At the DFT (r2SCAN) level, CdZrN2 (space group P3m1) (on the lattice of ZnZrN2) shows a mean distance to the nearest neighbour of 2.083 Å and a mean distance from the Cd site to its 4 nearest neighbours of 2.172 Å. According to HSE06+BSE, CsInSnF₆ (space group No. 149) has a binding energy of the lowest direct exciton of 1.762 eV, an energy of the lowest bright exciton of 3.042 eV and a refractive index at 589 nm with excitons of 1.808. According to DFT (r2SCAN), Mo₂CrNbN₄ (space group No. 164) has a bulk modulus of 353 GPa. At the hybrid DFT (HSE06) level, CaK2Se2 (space group P-3m1) (+1.6% biaxial strain in the (10-10) plane, other dimensions held) shows a theoretical band gap of 2.80 eV. According to DFT (r2SCAN), Zr₅WZn₂ (space group No. 139) has a lattice constant a of 4.879 Å, a lattice constant c of 13.12 Å, a density of 8.194 g/cm³, a mean distance to the nearest neighbour of 2.931 Å, a shortest distance from Zn to its first shell of neighbours of 2.924 Å and a longest distance from Zn to its first shell of neighbours of 3.450 Å. In experiments on unstrained C7H11NO5 (P-1), the volume is 9.05 Å³/atom (295 K, diffraction). At the r2SCAN+D3(BJ) level, C7H11NO5 (space group P-1) (+2% uniaxial strain along [010]) shows a volume of 8.6 Å³ per atom. According to PET-OMAD-S (machine-learned potential), HfMoNb (space group No. 156) has a lowest optical phonon at the zone centre (negative if imaginary) of 113.2 cm⁻¹. According to DFT-PBEsol, Ba₆Se₄S (space group No. 12) (+2% (100) biaxial strain, out-of-plane dimension fixed) has an energy relative to the unstrained cell of 5.965 meV/atom and a mean in-plane stress, positive in tension of 1.354 GPa.